When ordered Ta₀.₅Nb₀.₅C in #187 (at 10 GPa) is calculated with MS0, the atomic volume is 11 Å³/atom.
When CrFe₅Si₂ in #139 is calculated with PBEsol (remark: doubtful), the atomic volume is 10 Å³/atom.
When W₂Ru₅Co in #38 is calculated with MACE-MPA-0 (machine-learned potential), the atomic volume is 14 Å³/atom.
We ran r2SCAN on stannite Cu₂CdGeSe₄ in #121 (-2.4% uniaxial strain along [110]) and found that its atomic volume is 23 Å³/atom.
When TaN in P-62m (+1% uniaxial strain along [1-100]) is calculated with r2SCAN, the atomic volume is 11 Å³/atom. Experimentally, unstrained TaN (P-62m) has a volume of 11.34 Å³/atom (diffraction).
We ran r2SCAN+D3(BJ) on ScInS₃ in #36 and found that its atomic volume is 23 Å³/atom.
When WCo₃Al₂ in #123 is calculated with TM, the atomic volume is 12 Å³/atom.
When Sc₂Rh₄PbAl in #123 is calculated with vdW-DF3-opt1, the atomic volume is 16 Å³/atom.
We ran GFN1-xTB (tight binding) on Ti₃N in #182 and found that its atomic volume is 14 Å³/atom.
When Sc2TeS in P4/mmm is calculated with HSE06, the atomic volume is 22 Å³/atom.
When CsLiZrF₆ in #149 (+3% biaxial strain in the (0001) plane) is calculated with PBEsol, the atomic volume is 19 Å³/atom.
When Cu₄Ge₂Se₃S₃ in #6 is calculated with r2SCAN, the atomic volume is 21 Å³/atom.
When IrRhNiAg in #35 is calculated with PET-OMat-S (machine-learned potential), the atomic volume is 15 Å³/atom.
When σ-Ta₂Al in #136 (+0.5% uniaxial strain along [100]) is calculated with r2SCAN, the atomic volume is 17 Å³/atom.
When W₃NP in #140 is calculated with PBEsol, the atomic volume is 13 Å³/atom.
We ran PBEsol on GaY₂N₃ in #38 and found that its atomic volume is 15 Å³/atom.
We ran r2SCAN on Na₂O in #227 and found that its atomic volume is 41 Å³/atom. Experiment gives Na2O (Fm-3m) a volume of 14.25 Å³/atom (diffraction).
When Fe₂PtNi₉ in #123 is calculated with PBEsol, the atomic volume is 11 Å³/atom.
When PbSnTe2 in P2/m is calculated with PBEsol, the atomic volume is 32 Å³/atom.
When Sr₂La₂NiW₂O₁₂ in #166 (at 5 GPa) is calculated with PBEsol, the atomic volume is 12 Å³/atom.
We ran PBEsol on Mo₂Ga₂C in #194 and found that its atomic volume is 14 Å³/atom.
We ran PET-MAD-S 1.6 (machine-learned potential) on Ni₂Cu₂Al₃ in #107 (+1.2% biaxial strain in the (001) plane) and found that its atomic volume is 12 Å³/atom.
We ran PET-OMAD-S (machine-learned potential) on Cr3Ge in Pm-3n (-1.5% biaxial strain in the (111) plane) and found that its atomic volume is 11 Å³/atom.
We ran MACE-MPA-0 (machine-learned potential) on Sn3SSeTe in Cm and found that its atomic volume is 29 Å³/atom.